First-principles data

r²SCAN gives the titanium oxide Ti<sub>6</sub>O (P-31m, no. 162) (uniaxial strain ε = -1% along [11-20]) an atomic volume of 15.2 Å^3/atom. When unstrained Ti6O (P-31m) is measured, the volume is 15.43 Å³/atom (diffraction).
r²SCAN+SOC gives Ti<sub>3</sub>V<sub>3</sub>C<sub>2</sub>N<sub>4</sub> (P3m1, no. 156) an atomic volume of 9.2 Å^3/atom.
HSE06 gives rock-salt InN (Fm-3m) (-0.8% biaxial strain in the (110) plane) an atomic volume of 12.3 Å^3/atom. Measurements on unstrained InN (P63mc) find a volume of 15.39 Å³/atom (diffraction).
GGA-PBEsol gives the copper tin telluride CuSnTe<sub>2</sub> (R-3m, no. 166) an atomic volume of 24.4 Å^3/atom.